Calculated properties

Crystal, Symmetry, System, experiment, Functional, Remark, Result
rhombohedral MgZn2S3, R3m, "zinc-site gallium (Ga_Zn) (site 1 of 2), 1 out of 8", -, DFT (PBE), doubtful: it includes the strain energy of another functional's geometry, substitutional energy 1.4 eV
orthorhombic MnFe2Co3P3, Amm2, -, -, DFT (PBEsol), -, E_f -0.7 eV per atom
monoclinic TiGe2O6, C2, -, -, rigid-ion Morse (force field), -, B0 5 GPa
spinel ZnNi2O4, -, -, -, DFT (PBEsol), -, E_f -1.0 eV per atom
(0001) alpha-quartz SiO2 surface, -, 7.3 Å slab, "bulk SiO2 (quartz, P3121): band gap 9.0 eV (approximate)", HSEsol, -, theoretical electronic band gap 5.2 eV
rocksalt MgO, -, "neutral vacant oxygen site (Va_O), magnesium-rich, 54 atoms/cell", -, r2SCAN meta-GGA, -, formation enthalpy 1.5 eV
(11-20) rhombohedral In2NSb surface, R3m, 5.8 Å slab, -, DFT (PBEsol), -, mean NN distance 2.309 angstrom; extent of the slab's atomic coordinates along the surface normal 5.066 angstrom; shortest interatomic distance 2.092 angstrom
(010) orthorhombic TiSi surface, Cmmm, 8.4 Å slab, -, WC, doubtful: it includes the strain energy of another functional's geometry, surface energy 1.4 J m⁻²
demicheleite-(I) (BiSI), Pnma, -, band gap 1.63 eV (band-edge photoluminescence peak at room temperature), PBE0@PBE, -, theoretical widest DOS gap near the Fermi level EF 3.215 eV; theoretical E_LUMO − E_HOMO 3.215 eV
Ti, -, "film with its surfaces parallel to the (0001) planes, thickness: approx. 9 Å", -, r2SCAN meta-GGA, -, theoretical electronic band gap 0.0 eV
(111) L12 TiZn3 surface, Pm-3m, 8.9 Å slab, -, DFT (PBEsol), -, density of electronic states g(E) within roughly 0.2 eV on either side of the Fermi level 0.806 states/eV per atom
(0001) hcp Co surface, -, 7.9 Å slab, -, DFT-LDA, -, net spin moment 1.6 μB per atom